First-principles data

| compound | symmetry | case | expt. | theory | remark | result |
|---|---|---|---|---|---|---|
| Cu₃VO₆ | P1̄, no. 2 | - | - | r2SCAN | - | formation enthalpy -1.3 eV per atom |
| ZrO(CO3) | P-1 | - | - | r2SCAN+rVV10 | - | V/N 13 Å³ per atom |
| Au2WSiTe5 | P-1 | - | - | r2SCAN+rVV10 | - | formation enthalpy 0.0 eV per atom |
| KFeBr₃ | Pnma, no. 62 | - | - | a study of an altermagnet's splitting in HSE06 (with r2SCAN+U+rVV10's k-mesh correction) | from a coarse k-mesh | mean AM spin splitting at the HSE06 level 0.005 eV |
| Sc₂O₃ | Fddd, no. 70 | spin polarisation off | Sc2O3 (Ia-3): volume = 11.89 Å³/atom (296 K, diffraction) | r2SCAN | - | V/N 13 Å³ per atom |
| BaSn₂O₅ | P2₁2₁2₁, no. 19 | - | - | r2SCAN | - | V/N 15 Å³ per atom |
| Ta₃O₄N | P3̄c1, no. 165 | - | - | r2SCAN | - | magnetic moment 0.0 μ_B/atom |
| Fe₂AlSi₄ | Fmm2, no. 42 | - | - | r2SCAN | - | V/N 12 Å³ per atom |